MACE-MPA-0 (machine-learned potential) predicts that Fe3VZr2 [P63/mmc, #194] has a volume of 15.0 Å³ per atom.
PET-OMAD-S (machine-learned potential) predicts that RhLiNa2H6 [Fm-3m, #225] has a volume of 9.4 Å³ per atom.
r²SCAN predicts that NiScC2 [P4/nmm, #129] has a volume of 10.2 Å³ per atom.
PET-OMat-S (machine-learned potential) gives Hf2CaSrSb4 [P2/m, #10] a volume of 29.2 Å³ per atom.
GGA-PBEsol predicts that K2Sb2STe2Se [P1, #1] has a volume of 34.1 Å³ per atom.
GAM gives Sc2AsPO8 [Amm2, #38] a volume of 12.8 Å³ per atom.
GGA-PBEsol gives ScYCO [C2/m, #12] a volume of 15.1 Å³ per atom.
PET-OMat-S (machine-learned potential) gives Ca3Al2Si2 [Immm] a volume of 24.6 Å³ per atom. Experimentally, it has a volume of 23.85 Å³/atom (diffraction).
PET-OMat-S (machine-learned potential) predicts that Ga2SbAs [Cm] has a volume of 26.9 Å³ per atom.
GGA-PBEsol gives LaY2Li2Ag [I4mm] a volume of 24.9 Å³ per atom.
r²SCAN predicts that MnSc2C2 [C2/m, #12] has a volume of 13.2 Å³ per atom.
GGA-PBEsol predicts that Ti8Si2CN3 [Cm, #8] has a volume of 12.0 Å³ per atom.
r²SCAN gives Al2Cu2Pt3Pd [Fmm2, #42] a volume of 13.7 Å³ per atom.
PET-OMat-S (machine-learned potential) gives Cu3La [P63/mmc, #194] a volume of 18.9 Å³ per atom.
GGA-PBEsol gives Lu8O8H7F [R3m] a volume of 11.6 Å³ per atom.
GGA-PBEsol gives gamma′-GaNi3 a volume of 11.0 Å³ per atom.
PET-MAD-S 1.6 (machine-learned potential) gives Zn4Pd5Ta [P4/mmm, #123] a volume of 14.4 Å³ per atom.
r²SCAN predicts that CuNa2Cl3 [I4/mmm, #139] has a volume of 19.9 Å³ per atom.
PET-OMat-S (machine-learned potential) predicts that Pb2SnCd3As3Sb3 [Cm, #8] has a volume of 33.8 Å³ per atom.
GGA-PBEsol gives CuMnV10Si4 [I-42m, #121] a volume of 12.3 Å³ per atom.
r2SCAN+SOC predicts that TiMo2Al2 [P4/mbm] has a volume of 15.5 Å³ per atom.
GGA-PBEsol predicts that AlPd8 [I4/mmm, #139] has a volume of 14.4 Å³ per atom.
MN15 predicts that LaScO3 [R3c] has a volume of 13.2 Å³ per atom. Experimentally, LaScO3 (Pnma) has a volume of 13.31 Å³/atom (diffraction).
MACE-MPA-0 (machine-learned potential) gives AuNi2La2 [Cmmm, #65] a volume of 21.9 Å³ per atom.